ordered HgS₀.₆Se₀.₄ [R3̄m] by rSCAN (remark: doubtful) → N(E) within ~0.2 eV of E_F 0.315 states/eV per atom
AlCuNiRu [P4mm] by PBEsol → N(E) within ~0.2 eV of E_F 1.001 states/eV per atom
ordered TiSi₀.₅Ge₀.₅ [Pmmm], -0.5% equibiaxial strain in (001) by rev-vdW-DF2 → N(E) within ~0.2 eV of E_F 0.599 states/eV per atom, ΔE vs. the undeformed cell 0.515 meV per atom, direction-averaged in-plane stress σ_ip (positive for tension) -1.142 GPa
B2 AgMg [Pm3̄m], -1.5% [110] uniaxial strain by PBE+SOC → N(E) within ~0.2 eV of E_F 0.282 states/eV per atom, average band velocity magnitude at E_F 12.75 10⁵ m/s, ΔE vs. the undeformed cell 1.113 meV per atom, uniaxial stress (tension positive) -1.299 GPa
Ni₃Co [R3̄m], +3% equibiaxial strain in (0001) by LDA → N(E) within ~0.2 eV of E_F 1.338 states/eV per atom, average band velocity magnitude at E_F 2.673 10⁵ m/s, spin polarization ratio near the Fermi energy -73.07 %, largest single-site spin moment (m_max) 1.569 μB, ΔE vs. the undeformed cell 27.79 meV per atom, direction-averaged in-plane stress σ_ip (positive for tension) 13.81 GPa [measured: unstrained Ni3Co (alloy, Fm-3m): ordered moment 1.9 μB (for Co, neutron diffuse scattering)]
HfZrC2 [R-3m], -0.5% biaxial strain in the (0001) plane by PBEsol → N(E) within ~0.2 eV of E_F 0.147 states/eV per atom, ΔE vs. the undeformed cell 1.061 meV per atom, direction-averaged in-plane stress σ_ip (positive for tension) -2.654 GPa
nickel monoaluminide [P4/nmm], at the lattice parameters of NiCu by r2SCAN → N(E) within ~0.2 eV of E_F 0.487 states/eV per atom, average band velocity magnitude at E_F 5.423 10⁵ m/s
RuVHf₂ [P4/mmm] by PBEsol → N(E) within ~0.2 eV of E_F 1.281 states/eV per atom, average band velocity magnitude at E_F 3.550 10⁵ m/s
Co₃PtSi₄ [R3] by RPBE → N(E) within ~0.2 eV of E_F 0.431 states/eV per atom
chromium(III) vanadate [Cmmm] by r2SCAN → N(E) within ~0.2 eV of E_F 0.333 states/eV per atom, spin polarization ratio near the Fermi energy 100 %, largest single-site spin moment (m_max) 2.500 μB [measured: CrVO4 (Cmcm): ordered moment 2.1 μB (for Cr, 4.2 K)]
PbAgLa₂ [P4/mmm], under an applied pressure of 6 GPa by r2SCAN (remark: doubtful: the average over energy may be far from the value at the Fermi level itself, and can even change the other way) → N(E) within ~0.2 eV of E_F 0.773 states/eV per atom
Sn₂TaS₅Se [P3m1] by optB88-vdW → N(E) within ~0.2 eV of E_F 0.259 states/eV per atom
RuVSi [P31m] by PBEsol (remark: doubtful: the average over energy may be far from the value at the Fermi level itself, and can even change the other way) → N(E) within ~0.2 eV of E_F 1.089 states/eV per atom
NiAs-type nickel bismuthide [P6₃/mmc] by WC → N(E) within ~0.2 eV of E_F 0.630 states/eV per atom
SnNbS₄, nanosheet, uniaxially strained in-plane by +1.5%, normal to a shortest lattice vector, remaining dimensions unchanged by PBEsol → N(E) within ~0.2 eV of E_F 0.455 states/eV per atom, ΔE vs. the undeformed cell 1.755 meV per atom, in-plane uniaxial stress (+ tensile, − compressive) 1.057 N/m
ordered PdGe₀.₅Si₀.₅ [P2₁/m] by PBE → N(E) within ~0.2 eV of E_F 0.280 states/eV per atom, Hill-averaged shear modulus G_H 49.56 GPa, aggregate Young's modulus Y (VRH) 131.8 GPa